* MgCdC₁₂ (#191), at 15 GPa: PBEsol volume per atom 9 Å^3/atom
* Ga6PAs2Sb3 (Pm), +1% uniaxial strain along [010]: PBEsol volume per atom 25 Å^3/atom
* WMoSi₄ (#12), uniaxial strain ∥ [100]: -1%: PBEsol volume per atom 13 Å^3/atom
* WMoSe₂Te₂ (#156), +0.75% isotropic strain within the (0001) plane: rVV10 volume per atom 24 Å^3/atom
* MoW₃ (#10): PBE volume per atom 16 Å^3/atom
* CaHgSnSe₃ (#174): PBEsol (remark: doubtful: it relaxed to a cell whose proportions differ from the given one's by over 8%) volume per atom 27 Å^3/atom
* InOBr (indium oxybromide) (#59), uniaxial strain ∥ [010]: +4.5%: vdW-DF-cx volume per atom 22 Å^3/atom
* TiRuO₄ (#14), at 10 GPa: MACE-MPA-0 (machine-learned potential) volume per atom 10 Å^3/atom
* antifluorite sodium oxide, uniaxial strain ∥ [111]: +2.4%: LDA volume per atom 13 Å^3/atom; vs lab value: unstrained Na2O (Fm-3m): volume 14.25 Å³/atom (diffraction)
* SnGeSi₂O₈ (#5): r2SCAN volume per atom 15 Å^3/atom
* Ca2FeTaO6 (I4/m): PBE (remark: not the ground state) volume per atom 12 Å^3/atom
* Sc₃GaAlN₅ (#160): MACE-MPA-0 (machine-learned potential) volume per atom 11 Å^3/atom
* Hg2ZnTe3 (C2): r2SCAN volume per atom 31 Å^3/atom
* Mo₆Al₇ (#166), uniaxial strain ∥ [11-20]: +0.8%: PBEsol volume per atom 15 Å^3/atom
* CGe2Si2 (R3m), at 1 GPa: GFN1-xTB (tight binding) volume per atom 18 Å^3/atom
* KCdCO₃F (#187): PET-OMat-S (machine-learned potential) volume per atom 15 Å^3/atom; vs lab value: volume 14.44 Å³/atom (293 K, diffraction)
* WVO4 (P21/c), spins ferromagnetic: vdW-DF-cx (remark: doubtful) volume per atom 10 Å^3/atom
* Ni₂GeSi (#26), -0.5% isotropic strain within the (100) plane: PET-MAD-S 1.6 (machine-learned potential) volume per atom 13 Å^3/atom
* TiV₂RuO₆ (#146), -0.5% isotropic strain within the (0001) plane: PBEsol volume per atom 10 Å^3/atom
* ZnSiO₃ (zinc metasilicate) (#12): PBEsol volume per atom 9 Å^3/atom; vs lab value: ZnSiO3 (C2/c): volume 11.05 Å³/atom (diffraction)
* CdHgS₂ (#160): PBEsol volume per atom 25 Å^3/atom
* SrCa₃Hg₂Sn₂ (#115), uniaxial strain ∥ [001]: +1.5%: PET-MAD-S 1.6 (machine-learned potential) volume per atom 29 Å^3/atom
* A15 Nb₃Au: PET-OMAD-S (machine-learned potential) volume per atom 17 Å^3/atom; vs lab value: volume 17.66 Å³/atom (diffraction)
* Tb2YCo13C2 (P6/mmm): PBE volume per atom 13 Å^3/atom